DFT results

Within HSEsol, Ba$_2$HfS$_4$ (#139) (+1.5% equibiaxial strain in (100)) is found to have a computed minimum direct energy gap of 1.778 eV.

ZrTiGe4O12 (C2) was studied in TPSS, where its computed minimum direct energy gap equals 3.399 eV.

rutile-type ZrO2 (P42/mnm) was studied in PBE0@PBE, where its computed minimum direct energy gap equals 6.299 eV. Experimentally, ZrO2 (monoclinic, P21/c) has a smallest direct gap of 5.3 eV (electron energy loss spectroscopy).

Within B3LYP, ordered Si$_{0.5}$Ge$_{0.5}$ (#164) is found to have a computed minimum direct energy gap of 1.842 eV.